Calculated properties

[hybrid DFT (HSE06)] Sr4Sb2O (I4mm), under biaxial strain of +2.4% in the (001) plane: calculated smallest direct gap = 1.785 eV
[hybrid DFT (HSE06)] zirconium oxide (ZrO2) (C2/m): calculated smallest direct gap = 6.294 eV [experiment: ZrO2 (monoclinic, P21/c): smallest direct gap = 5.3 eV (electron energy loss spectroscopy)]
[hybrid DFT (HSE06)] AgCuZnSiSe4 (I-4), under biaxial strain of +0.5% in the (100) plane: calculated smallest direct gap = 1.429 eV, strain-induced change in total energy = 0.252 meV per atom, average in-plane stress (tensile positive) = 0.345 GPa
[DFT (PBEsol)] GaAlB2N4 (Amm2), -2.25% biaxial strain in the (001) plane: calculated smallest direct gap = 3.212 eV
[HSEsol] PbZn3Se2Te2 (R3m): calculated smallest direct gap = 1.476 eV, harmonic mean of the directional hole effective masses = 0.393 m_e
[HISS] SrCaBi4O8 (Cm), +1.2% biaxial strain in the (100) plane: calculated smallest direct gap = 4.350 eV
[PBEsol+U] copper telluride (Cu2Te) (P4_32_12): calculated smallest direct gap = 0.743 eV
[DSH] Sc3InN4 (Cmmm), +3% biaxial strain in the (001) plane: calculated smallest direct gap = 1.897 eV